DFT results

crystal & symmetry & measured & theory & remark & formation enthalpy [eV atom⁻¹] \\
\hline
ScOs2 & P63/mmc & - & AM05 & - & -0.32 \\
Bi2ZnB2O7 (bismuth zinc oxyborate) & Pba2 & - & revTPSS & - & -1.78 \\
L12 FePt3 & Pm-3m & formation enthalpy -82.6 kJ/mol (give or take 0.024) & MACE-MPA-0 (a learned potential that was trained on PBE), at its own relaxed structure and not DFT's & - & -0.21 \\
Ag7AsS6 & P213 & formation enthalpy -201.9 kJ/mol, or -0.1495 eV/atom (powder, 298 K, EMF with solid electrolyte) & revPBE & - & -0.05 \\
V5Ge3 & I4/mcm & formation enthalpy -331.8 kJ/mol (tetragonal, 298 K) & rev-vdW-DF2 & - & -0.38 \\
CsBi3Se5 & Pnma & - & AM05 & - & -0.58 \\
CsSbS2 & P21/c & - & HSEsol & - & -0.81 \\
ScCl3 & R-3 & formation enthalpy -220.8 kcal/mol, or -2.394 eV/atom (298 K) & BEEF-vdW & - & -2.29 \\
Mo5Ge3 & P63/mcm & - & PBE+D3 & - & -0.07 \\
L12 YPd3 & - & formation enthalpy -316 kJ/mol (give or take 0.067, by direct synthesis calorimetry) & RPBE & - & -0.85 \\
EuCdGeS4 & Ama2 & - & r2SCAN+D3 & - & -1.16 \\
CsGdZnTe3 & Cmcm & - & r2SCAN & - & -1.31 \\
Sc5Pb3 & P63/mcm & formation enthalpy -490.4 kJ/mol (high-temperature direct synthesis calorimetry) & r2SCAN+D3 & - & -0.62 \\
Bi3(TeO6)(BO3) & P63 & - & revPBE & - & -1.29 \\
defect chalcopyrite HgIn2Te4 & I-4 & - & BEEF-vdW & - & -0.26 \\
CeRu4P12 & Im-3 & - & r2SCAN-L & - & -0.69 \\
chalcopyrite zinc tin arsenide & - & formation enthalpy -58.6 kJ/mol & BLYP & - & -0.20 \\
CsDyZnTe3 & Cmcm & - & SCAN & - & -1.22 \\
Mn5Si3-type Zr5Si3 & P63/mcm & formation enthalpy -613 kJ/mol & vdW-DF2 & - & -0.60 \\
green phase BaDy2CuO5 & - & - & PBEsol & - & -2.80 \\
Tl6SeI4 (thallium selenoiodide) & P4/mnc & formation enthalpy -609.7 kJ/mol, or -0.5745 eV/atom (298 K, EMF) & BLYP & it relaxed far from the starting structure & -0.69 \\
rhombohedral cesium germanium iodide & - & - & revPBE & it relaxed far from the starting structure & -0.85 \\
BaMnO3 (barium manganite) & P63mc & - & r2SCAN+D4 & - & -2.67 \\
Sr3Cr2O8 & R-3m & - & HSE06+D3 & - & -2.52 \\